When GeSi5 (space group No. 119) (-1% isotropic strain within the (110) plane) is calculated with PBE, the volume is 20.6 A^3/atom.
We ran PET-MAD-S 1.6 (machine-learned potential) on BaSrTi2O6 (space group No. 25) and found that its volume is 12.5 A^3/atom.
We ran PBEsol on LaAgOS (space group P3m1) and found that its volume is 21.4 A^3/atom. Measurements on LaAgOS (P4/nmm) find a volume of 18.53 Å³/atom (diffraction).
When ordered Mg0.5Zn0.5O (space group No. 156) (at p = 10 GPa) is calculated with rigid-ion Morse (force field), the volume is 11.2 A^3/atom.
When ordered ZrIn1.5Al1.5 (space group No. 115) is calculated with PBE, the volume is 20.0 A^3/atom.
We ran r2SCAN on SrAl2B2O7 (space group No. 155) and found that its volume is 14.0 A^3/atom. When it is measured, the volume is 13.84 Å³/atom (diffraction).
We ran PBEsol on TiMo3CN3 (space group P3m1) and found that its volume is 9.8 A^3/atom.
When Sc2Ge2Se5 (space group P-3m1) is calculated with PBE+D2, the volume is 23.0 A^3/atom.
We ran LDA on Ag2H (space group No. 164) and found that its volume is 11.7 A^3/atom.
We ran MACE-MPA-0 (machine-learned potential) on Ca3Zr3In2C2 (space group P-4m2) and found that its volume is 21.5 A^3/atom.
When ordered CdTe0.25S0.75 (space group No. 215) is calculated with PBEsol, the volume is 27.0 A^3/atom.
We ran rev-vdW-DF2 on SiC (space group No. 187) (initial structure: WC type) and found that its volume is 9.1 A^3/atom. Measurements on SiC (R3m) find a volume of 10.33 Å³/atom (diffraction).
We ran PBEsol on Ta3Ge4Si2 (space group No. 21) (ε_[001] = -1%, uniaxial) and found that its volume is 15.2 A^3/atom.
We ran CHGNet 0.3.0 (machine-learned potential) on C15 TaCo2 (space group No. 227) (ε_[001] = +1.2%, uniaxial) and found that its volume is 12.7 A^3/atom. Experiment gives unstrained TaCo2 (Fd-3m) a volume of 12.59 Å³/atom (diffraction).
We ran r2SCAN on SiC2 (space group No. 164) (+0.5% isotropic strain within the (0001) plane) and found that its volume is 9.2 A^3/atom.
We ran rSCAN on TiAl (space group No. 187) and found that its volume is 16.5 A^3/atom.